Computed values

r2SCAN meta-GGA predicts that Ga1 N4 Sc1 Y2 in R3m, rhombohedral has a calculated bandgap energy of 0.97 eV. HSE12s predicts that LaIr2GeSi in I4mm has a calculated bandgap energy of 0.00 eV. r2SCANh gives SeO2 in Ama2 a calculated bandgap energy of 4.70 eV. M06-2X gives Sc3CuO6 in P-1 a calculated bandgap energy of 5.50 eV. r2SCAN meta-GGA gives ordered Ba₀.₅Sr₀.₅Zn₂ in Imm2, orthorhombic a calculated bandgap energy of 0.00 eV. HLE17 gives KBa2BiO5 in Immm (-2% biaxial strain in the (010) plane) a calculated bandgap energy of 1.93 eV. HSE06 hybrid DFT gives Ag2 Ga2 La1 in I4/mmm, tetragonal a calculated bandgap energy of 0.00 eV. HSE06 hybrid DFT predicts that H4 Pt1 Rb2 in I4/mmm, tetragonal has a calculated bandgap energy of 3.63 eV. PBEsol0 predicts that Al2 As2 Bi1 In1 in P3m1, trigonal (in the unit cell of InAl₂As₂Sb) has a calculated bandgap energy of 0.99 eV. LDA (VWN) gives Pd3 Pt1 in P-6m2, hexagonal a calculated bandgap energy of 0.00 eV. AK13 predicts that GeSi2 in P-3m1 (+0.5% biaxial strain in the (0001) plane) has a calculated bandgap energy of 1.47 eV. GGA-PBEsol predicts that Au1 Co1 In3 in P3m1, trigonal (at 6 GPa) has a calculated bandgap energy of 0.00 eV. HSE06 hybrid DFT gives V3MoW in Cmcm a calculated bandgap energy of 0.00 eV. HSE06+D3(BJ) predicts that Ba1 Br4 Sr3 Te2 in Pm, monoclinic has a calculated bandgap energy of 3.46 eV. HSEsol+SOC predicts that A15 Ti₃Pt ((111) biaxial strain, ε = -2%) has a calculated bandgap energy of 0.00 eV. When unstrained Ti3Pt (Pm-3n) is measured, the band gap is 0 eV (a metal, no gap). DD-r2SCANH gives Ag1 S4 Sn2 Y1 in P2/m, monoclinic (under uniaxial strain of +2% in the [001] direction) a calculated bandgap energy of 1.31 eV.